DFT results

Formula, Symmetry, System, expt., Method, Result
NiPt3, #139, -, -, PBEsol, density 19.11 g/cm^3; total DOS at the Fermi energy 1.85 per eV per atom
CaPtPb, #129, -, -, r²SCAN, mean atomic volume 25.5 Å3/atom
A-site-ordered perovskite NaCu3V4O12, -, -, -, r²SCAN, magnetic moment 0.00 μ_B/atom
MgZnGeSe4, #82, -, -, HSE06, computed electronic band gap 2.87 eV
Ir6Ga2B, #87, -, -, PBE, density 17.24 g/cm^3; cohesive energy Ec 6.35 eV/atom; total DOS at the Fermi energy 0.61 per eV per atom
SrGe2, P4332, -, SrGe2 (P-3m1): volume 25.11 Å³/atom (diffraction), r²SCAN, mean atomic volume 25.6 Å3/atom
Li5Fe3Si2O10, #5, -, -, r2SCAN+U, magnetic moment 0.25 μ_B/atom
TiH3 (titanium trihydride), #225, -, -, r²SCAN, density 3.79 g/cm^3; decomposition energy ΔEd (compound minus competing phases) 228 meV per atom; cohesive energy Ec 3.10 eV/atom; total DOS at the Fermi energy 0.36 per eV per atom
KHfH5, #85, -, -, PBE, computed electronic band gap 2.62 eV
KLiMoO4 (lithium potassium molybdate), #9, -, -, an optimally tuned hybrid with spin-orbit coupling, computed electronic band gap 7.79 eV
Sr2Cu3O4Cl2, #139, -, -, a test of r2SCAN+rVV10's magnetic order (no splitting calculated), average altermagnetic splitting ⟨ΔE⟩ from HSE06 0.000 eV
Sc2MgAlC4, #71, -, -, r²SCAN, K0 155 GPa
LiSr4Al3N6, #229, -, -, r²SCAN, formation energy -0.59 eV/atom
NaCa3ScS5, #8, -, -, r2SCAN+rVV10, formation energy -2.26 eV/atom
CaZrSe2, #194, -, -, HSE06, mean atomic volume 22.2 Å3/atom
Na4Cu3Cr6S12, #1, transition: Curie, -, r2SCAN+rVV10 fit to orders, Curie temperature TC in the mean-field approximation (energy-mapping method) 225 K; paramagnetic Curie temperature θp by total-energy mapping of magnetic orders 211 K; magnon bandwidth from energy mapping 68 meV; Dsw (energy-mapping method) 52 meV Å²